First-principles data

With PBEsol, we obtain for trigonal CdZnSSe (#156) a mean atomic volume of 23 Å3/atom.
As measured, TiCu (P4/nmm) has a volume of 14.22 Å³/atom (diffraction). Calculations on γ-TiCu (#129) with r2SCAN yield a mean atomic volume of 14 Å3/atom.
Experiment gives RuAl (Pm-3m) a volume of 13.39 Å³/atom (diffraction). Calculations on cubic RuAl (ruthenium aluminide) (#198) with PBEsol yield a mean atomic volume of 14 Å3/atom.
With PBEsol, we obtain for rhombohedral LiNCO (#160) a mean atomic volume of 11 Å3/atom.
As measured, unstrained Al (Fm-3m) has a volume of 16.41 Å³/atom (diffraction). Calculations on Al (Fm-3m) (-1% uniaxial strain along [001]) with PET-OMAD-S (machine-learned potential) yield a mean atomic volume of 16 Å3/atom.
With GFN1-xTB (tight binding), we obtain for tetragonal Cu2BrCl (#115) a mean atomic volume of 23 Å3/atom.
With PBEsol, we obtain for antiperovskite Sr3NSb (Pm-3m) (at 3 GPa) a mean atomic volume of 26 Å3/atom.
With SevenNet-0 (machine-learned potential), we obtain for MoTaW2 (P4mm) a mean atomic volume of 17 Å3/atom.
With PBE+D3, we obtain for tetragonal In2BP3 (#119) a mean atomic volume of 21 Å3/atom.
With vdW-DF-C09, we obtain for PbFCl-type SrFBr a mean atomic volume of 21 Å3/atom.
Calculations on tetragonal In2GaPSb2 (#119) with PBEsol yield a mean atomic volume of 29 Å3/atom.
In the lab, unstrained SiO2 (P3221) shows a volume of 12.58 Å³/atom (298 K, diffraction). Calculations on α-quartz silica (uniaxial strain ∥ [0001]: +1.2%) with PBEsol yield a mean atomic volume of 13 Å3/atom.
Calculations on trigonal MgZn2O3 (#156) (uniaxial strain ∥ [0001]: +0.5%) with PBEsol yield a mean atomic volume of 12 Å3/atom.
In experiments on Li2Se (Fm-3m), the volume is 18.05 Å³/atom (diffraction). With LDA, we obtain for antifluorite lithium selenide a mean atomic volume of 17 Å3/atom.
Calculations on hexagonal SiSn (#187) (biaxial ε_∥ = -2.4%, (0001) plane) with r2SCAN yield a mean atomic volume of 26 Å3/atom.
In experiments on unstrained GaN (P63mc), the volume is 11.52 Å³/atom (diffraction). Calculations on wurtzite gallium nitride (#186) (biaxial ε_∥ = +0.8%, (11-20) plane) with GFN1-xTB (tight binding) yield a mean atomic volume of 13 Å3/atom.
Measurements on AgI (P63mc) at ambient pressure find a volume of 34.03 Å³/atom (diffraction). With PBEsol+D3, we obtain for wurtzite silver iodide (1 GPa) a mean atomic volume of 32 Å3/atom.
Experiment gives SrS (Fm-3m) a volume of 27.14 Å³/atom (diffraction). Calculations on rock-salt SrS (Fm-3m) with PBE+D3(BJ) yield a mean atomic volume of 27 Å3/atom.
As measured, CaZn2P2 (P-3m1) has a volume of 19.31 Å³/atom (diffraction). Calculations on trigonal CaZn2P2 (#164) with LDA yield a mean atomic volume of 18 Å3/atom.
Calculations on trigonal Mo2ZrCN2 (#156) with r²SCAN+SOC yield a mean atomic volume of 11 Å3/atom.
With LDA, we obtain for hexagonal NiCuAl2 (#187) a mean atomic volume of 12 Å3/atom.
With PBE, we obtain for trigonal Lu2InN3 (#164) a mean atomic volume of 13 Å3/atom.
With PBE+D3(BJ), we obtain for hexagonal SrCdSi (#187) a mean atomic volume of 26 Å3/atom.
Calculations on AgAl3 (P-6m2) with optB88-vdW yield a mean atomic volume of 17 Å3/atom.